Crystal  Space group  System  Theory  Remark  Result  observed
V3InN  Pm-3m  (310) surface  r2SCAN meta-GGA  -  surface energy 1.98 J/m²  -
monoclinic VB3  C2/m  -  r2SCAN meta-GGA  -  net magnetic moment 0.00 μB per atom  -
orthorhombic Ca2HfO4  Pbam  temperature: 300  HSE06 hybrid DFT  -  lattice thermal conductivity along c at 300 K by the Boltzmann equation in HSE06 13.97 W/(m K)  -
monoclinic SrCe(PO4)2  C2/m  -  r²SCAN+rVV10  -  formation energy -3.05 eV per atom  -
orthorhombic CaYO(BO3)  Pnma  -  phonons at Γ and the response to a field (r²SCAN)  -  static permittivity, as AMSET was given it 10.1; polar phonon's effective energy 63 meV  -
chalcopyrite CuBS2  -  -  HSE06 hybrid DFT  -  calculated least direct gap 2.76 eV  optical gap = 3.61 eV (at an unstated temperature, by diffuse reflectance, on a powder)
rhombohedral Pt2Te3  R-3m  -  DFT-LDA  -  density 11.20 g/cm³; energy above competing phases -2 meV/atom; states at Fermi level 0.27 per eV per atom  -
cubic La3Cu3Bi4  I-43d  -  HSE06 hybrid DFT  -  volume 25.6 Å³ per atom  -
rhombohedral Th3AsN3  R-3  -  r2SCAN meta-GGA  -  electronic permittivity by r2SCAN 8.91  -
monoclinic Ba2Zn2ClF7  P2_1/m  -  r2SCAN meta-GGA  -  calculated band gap 5.24 eV  -
cubic cobalt gallate  Fd-3m  temperature: 300  r²SCAN+U  -  share of the heat-carrying phonons' scattering that is by four-phonon collisions at 300 K by the Boltzmann equation in r2SCAN+U 3.3 %; free path beyond which half of the heat is carried at 300 K by the Boltzmann equation in r2SCAN+U 183.2 nm  -
tetragonal Sc5Si4  P4_12_12  -  r2SCAN meta-GGA  -  formation energy -0.83 eV per atom  -
trigonal Pb3SnO8  P3_221  -  r2SCAN meta-GGA  -  calculated band gap 0.86 eV  -
tetragonal CuInSnSe4  I-4  -  HSE06 with spin-orbit coupling, on the junction's k-mesh  -  calculated band gap of the junction's crystal, with spin-orbit coupling 1.21 eV  -
monoclinic Ca5Rh2(111)  C2/c  -  r2SCAN meta-GGA  -  surface energy 0.66 J/m²  -
NaP4N7  C2/c  -  HSE06 hybrid DFT  -  lattice thermal conductivity along a at 300 K by the Boltzmann equation in HSE06 12.12 W/(m K); lattice thermal conductivity along b at 300 K by the Boltzmann equation in HSE06 16.49 W/(m K); lattice thermal conductivity along c at 300 K by the Boltzmann equation in HSE06 28.74 W/(m K); free path beyond which half of the heat is carried at 300 K by the Boltzmann equation in HSE06 82.0 nm; mean lattice thermal conductivity with one isotope of each element at 300 K by the Boltzmann equation in HSE06 18.73 W/(m K); share of the heat-carrying phonons' scattering that is by four-phonon collisions at 300 K by the Boltzmann equation in HSE06 10.1 %  -
tetragonal Tl2SnTe5  I4/mcm  -  r²SCAN+rVV10  -  shear modulus 14 GPa; Young's modulus 35 GPa  -
orthorhombic NbCoB2(102)  Pnma  -  r2SCAN meta-GGA  -  work function 3.71 eV  -
rhombohedral GaCrO3  R-3  -  HSEsol  -  net magnetic moment 0.00 μB per atom  -
bcc iron  -  -  r2SCAN meta-GGA  -  formation energy 0.00 eV per atom  -
hexagonal ScAlCO  P6_3mc  temperature: 300, bands: hse06, carriers: electrons, doping: 19  AMSET (r²SCAN's bands fitted to HSE06's, without spin-orbit coupling)  -  Seebeck coefficient with 10¹⁹ electrons per cm³ at 300 K by AMSET -333 μV/K; peak power factor with electrons at 300 K by AMSET 40.8 μW/(cm K²); peak power factor with electrons at 300 K by AMSET along the best axis 57.9 μW/(cm K²); ratio of the best axis's peak power factor with electrons at 300 K by AMSET to the worst axis's at that doping 8.4; peak figure of merit with electrons at 300 K for an assumed lattice 0.77  -
tetragonal SrPdCuAl5  P4mm  -  r2SCAN meta-GGA  -  formation energy -0.43 eV per atom  -
1T-zirconium disulfide  -  -  r²SCAN+D4  -  density 3.71 g/cm³; energy above competing phases -57 meV/atom  density = 3.87 g/cm³ (C6 (CdI2 type), 298 K)
orthorhombic Zn2WO4(010)  Imm2  -  r2SCAN meta-GGA  perhaps lowered by a distortion  surface energy 1.41 J/m²  -